We ran LAK on MoCo₃Si₄ (R3) and found that its density of states within about 0.2 eV of the Fermi level is 0.659 states/eV per atom.

We ran r2SCAN on Zr₄Pd₅In (P4/mmm) (-1% uniaxial strain along [110]) and found that its lattice constant a is 3.337 Å, its lattice constant c is 16.58 Å, its density is 9.100 g/cm³, its mean distance to the nearest neighbour is 2.851 Å, its shortest distance from Zr to its first shell of neighbours is 2.809 Å and its longest distance from Zr to its first shell of neighbours is 3.362 Å.

When SrPbHf₂O₆ (Pmma) (Pmma order with 67% unlike pairs) is calculated with PBE0 (remark: doubtful: it includes the strain energy of another functional's geometry), the energy relative to the Imm2 order is 0.927 meV/atom.

When HfTiZr₄In₄ (P4/m) is calculated with r2SCAN (remark: doubtful), the density of states within about 0.2 eV of the Fermi level is 0.691 states/eV per atom and the largest spin moment on one atom is 1.471 μB.

When hexagonal Mn₅Ge₃ (+2.4% biaxial strain in the (0001) plane) is calculated with PBEsol, the lattice constant a is 7.191 Å, the lattice constant c is 4.849 Å, the density is 7.532 g/cm³, the mean distance to the nearest neighbour is 2.458 Å, the shortest distance from Mn to its first shell of neighbours is 2.425 Å and the longest distance from Mn to its first shell of neighbours is 3.067 Å. Experiment gives unstrained Mn5Ge3 (D8_8 type, P63/mcm) a = 7.206, c = 5.04 Å (298 K, powder XRD).

When BaInP (P6₃/mmc) (on the lattice of BaAgP) is calculated with rev-vdW-DF2, the computed band gap is 0.00 eV.

We ran optB86b-vdW on TiTaRu₂Al₄ (P4mm) and found that its formation energy is -0.33 eV/atom.

When TaNbW₆ (Amm2) is calculated with PBEsol (remark: doubtful: it relaxed to a cell whose proportions differ from the given one's by over 8%), the density of states within about 0.4 eV of the Fermi level is 0.402 states/eV per atom and the energy relative to the P4/mmm order is 0.078 meV/atom.

We ran r2SCAN on LaLu2TaO7 (Cmcm) (-0.75% biaxial strain in the (001) plane) and found that its volume is 13.3 Å³/atom.

When CuAl2-type Mo₂B (+0.5% uniaxial strain along [001]) is calculated with r2SCAN, the lattice constant a is 5.536 Å, the lattice constant c is 4.781 Å, the density is 9.191 g/cm³, the mean distance to the nearest neighbour is 2.378 Å, the shortest distance from B to its first shell of neighbours is 2.378 Å and the longest distance from B to its first shell of neighbours is 2.391 Å. Experimentally, unstrained Mo2B (CuAl2 type (C16), I4/mcm) has a = 5.54, c = 4.74 Å. Experimentally, unstrained Mo2B (tetragonal, I4/mcm) has a density of 9.31 g/cm³ (theoretical density).

When Mg₂MnCl₆ (C2/m) (spins ferromagnetic) is calculated with r2SCAN+rVV10, the volume is 22.1 Å³/atom.

When VCrFe₄Pt₁₈ (I4/mmm) is calculated with r2SCAN (remark: not the ground state), the net magnetic moment is 1.00 μB/atom.

We ran PBEsol on YCuSe₂ (C2/m) (remark: without LO-TO splitting) and found that its highest zone-center phonon frequency is 210 cm-1.

When WAu₃ (Pmmn) (-0.75% uniaxial strain along [010]) is calculated with r2SCAN, the volume is 16.9 Å³/atom.

When HgB₂C₈N₈ (P3̄m1) is calculated with HSE06+D3, the computed band gap is 6.46 eV.

We ran r2SCAN on Cd3Hg2S5 (Imm2) (+0.75% biaxial strain in the (001) plane) and found that its volume is 25.8 Å³/atom.

We ran r2SCAN on Tl2CdPbS4 (I-42m) and found that its elastic constant C13 is 15.71 GPa, its elastic constant C33 is 85.10 GPa, its elastic constant C44 is 8.47 GPa, its Poisson's ratio (Hill average) is 0.313, its longitudinal speed of sound in a polycrystal is 2.635 km/s and its transverse speed of sound in a polycrystal is 1.373 km/s.

We ran r2SCAN on EuCuSH (P4/nmm) (remark: doubtful: it includes the strain energy of another functional's geometry) and found that its formation energy is -0.99 eV/atom.

When Ir2CoPdSi2 (P3m1) (-1% biaxial strain in the (0001) plane) is calculated with HSEsol (remark: doubtful), the energy relative to the unstrained cell is 3.702 meV/atom and the mean in-plane stress, positive in tension is -4.428 GPa.

When Ni₄ZnGaN₂ (P6̄m2) is calculated with PET-OMat-S (machine-learned potential), the volume is 10.7 Å³/atom.

We ran rigid-ion Morse (force field) on Sc₂O₃ (C2/m) and found that its volume is 12.2 Å³/atom. In experiments on Sc2O3 (Ia-3), the volume is 11.92 Å³/atom (diffraction).

When double perovskite Sr₂YTaO₆ (at 12 GPa) is calculated with r2SCAN, the longest distance from Sr to its first shell of neighbours is 2.851 Å and the change in volume is -6.637 %.

We ran r2SCAN on Zr2Ti2Ag (Cmmm) and found that its formation energy is 0.02 eV/atom.

When Zr₂Fe₃Co (P6₃/mmc) is calculated with PBEsol+DMFT, the computed band gap is 0.00 eV.